DFT-PBEsol predicts that Ti4MoN5 [R-3m] (remark: doubtful) has a density of states N(E) averaged over approximately EF ± 0.2 eV of 0.409 states/eV per atom.

DFT (LDA) gives rhombohedral Sb [R-3m] (remark: doubtful) a density of states N(E) averaged over approximately EF ± 0.2 eV of 0.062 states/eV per atom.

DFT-r2SCAN predicts that ThPd₂Si₂ [#139] ((001) in-plane biaxial strain of +0.8%) has a density of states N(E) averaged over approximately EF ± 0.2 eV of 0.416 states/eV per atom, an energy difference ΔE with respect to the unstrained lattice of 1.352 meV/atom and a ⟨σ∥⟩ (tension positive) of 1.383 GPa.

DFT-PBEsol gives AuGa₂ [#225] a density of states N(E) averaged over approximately EF ± 0.2 eV of 0.307 states/eV per atom, an average Fermi velocity of 11.24 10⁵ m/s, a GH of 19.76 GPa, a Hill-averaged Young's modulus of 55.16 GPa, an elastic stiffness c11 of 104.9 GPa and an elastic stiffness c12 of 80.10 GPa.

vdW-DF-cx predicts that hcp palladium (P = 6 GPa) has a density of states N(E) averaged over approximately EF ± 0.2 eV of 2.206 states/eV per atom and an average Fermi velocity of 2.355 10⁵ m/s.

SCAN predicts that InGe [#221] has a density of states N(E) averaged over approximately EF ± 0.2 eV of 0.475 states/eV per atom and an average Fermi velocity of 12.89 10⁵ m/s.

DFT-PBE gives MoN (molybdenum mononitride) [#186] a density of states N(E) averaged over approximately EF ± 0.2 eV of 0.634 states/eV per atom.

DFT-r2SCAN predicts that HfTi2TaSi4 [Pmmm] (at 16 GPa) has a density of states N(E) averaged over approximately EF ± 0.2 eV of 0.470 states/eV per atom.

DFT (LDA) predicts that a 2D slab of ZrTe₂ (zirconium ditelluride) has a density of states N(E) averaged over approximately EF ± 0.2 eV of 0.313 states/eV per atom.

Measurements on AuZn (Pm-3m) find a C11 of 141.8 GPa (single crystal, ultrasonic pulse echo) and a C12 of 126.3 GPa (single crystal, ultrasonic pulse echo). DFT-r2SCAN predicts that B2 AuZn has a density of states N(E) averaged over approximately EF ± 0.2 eV of 0.225 states/eV per atom, an average Fermi velocity of 15.88 10⁵ m/s, a GH of 24.27 GPa, a Hill-averaged Young's modulus of 68.71 GPa, an elastic stiffness c11 of 145.1 GPa and an elastic stiffness c12 of 130.9 GPa.

DFT-PBE predicts that In4PAsSb2 [R3m] has a density of states N(E) averaged over approximately EF ± 0.2 eV of 0.051 states/eV per atom.

rSCAN predicts that NiAgCu₂In₂ [#187] (P = 1.5 GPa) has a density of states N(E) averaged over approximately EF ± 0.2 eV of 0.307 states/eV per atom.

revTPSS gives CrNbS₄ [#187] ((0001) in-plane biaxial strain of +0.5%) (remark: doubtful) a density of states N(E) averaged over approximately EF ± 0.2 eV of 0.495 states/eV per atom.

DFT-r2SCAN predicts that Pt₂Cu₃Al₃ [#187] has a density of states N(E) averaged over approximately EF ± 0.2 eV of 0.435 states/eV per atom.

LDA+SOC gives LaScPb [#139] a density of states N(E) averaged over approximately EF ± 0.2 eV of 1.598 states/eV per atom.

DFT-PBE gives CoPdGe₂ [#31] (uniaxial strain ε = -1.5% along [100]) a density of states N(E) averaged over approximately EF ± 0.2 eV of 0.378 states/eV per atom.

DFT-PBE predicts that cubic FeBiO₃ (remark: doubtful) has a density of states N(E) averaged over approximately EF ± 0.2 eV of 0.465 states/eV per atom.

WC predicts that Ni₂Ge (dinickel germanide) [#194] (P = 4.5 GPa) has a density of states N(E) averaged over approximately EF ± 0.2 eV of 0.599 states/eV per atom.

DFT-PBEsol predicts that Hf₂NbTa₂C₅ [#44] (+2.25% shear, axes [100] and [001]) (remark: doubtful: the k-mesh, or the interpolation on it, may be too coarse) has a density of states N(E) averaged over approximately EF ± 0.2 eV of 0.309 states/eV per atom.

vdW-DF-cx predicts that YRu₃Si₂ [#191] has a density of states N(E) averaged over approximately EF ± 0.2 eV of 0.975 states/eV per atom.

r2SCAN+rVV10 gives ReNbTe4 [P3m1] a density of states N(E) averaged over approximately EF ± 0.2 eV of 0.608 states/eV per atom, a near-EF spin polarization of 12.61 % and a largest atomic spin magnetic moment of 1.404 Bohr magnetons.

DFT (LDA) gives Pt [Fm-3m] a density of states N(E) averaged over approximately EF ± 0.2 eV of 1.775 states/eV per atom and an average Fermi velocity of 4.347 10⁵ m/s.

In the lab, unstrained MnGaGe (Cu2Sb type, P4/nmm) shows an ordered moment of 1.66 μB (for Mn, M(I) site). DFT (LDA) predicts that MnGaGe [P4/nmm] (-0.5% biaxial strain in the (100) plane) has a density of states N(E) averaged over approximately EF ± 0.2 eV of 0.485 states/eV per atom, a near-EF spin polarization of 22.20 % and a largest atomic spin magnetic moment of 2.453 Bohr magnetons.

RPBE+D3+SOC predicts that Li₂Ag₄ZnPb [#166] ((0001) in-plane biaxial strain of -1.2%) has a density of states N(E) averaged over approximately EF ± 0.2 eV of 0.278 states/eV per atom.